Calculations on Cs2CrO4 (space group Cmcm) (no spin) with DFT-PBE yield a cell volume per atom of 24 A^3/atom. In the lab, Cs2CrO4 (Pnma) shows a volume of 20.71 Å³/atom (diffraction).

With DFT-PBE, we obtain for TlLu2SCl5 (space group P2/c) (no spin) a cell volume per atom of 32 A^3/atom.

With DFT-PBE, we obtain for AuKSe (space group Cmcm, No. 63) a cell volume per atom of 32 A^3/atom. Measurements on AuKSe (Cmcm) find a volume of 29.27 Å³/atom (diffraction).

With r2SCAN+U, we obtain for Sr3NiTa2O9 (space group P-3m1) a cell volume per atom of 13 A^3/atom.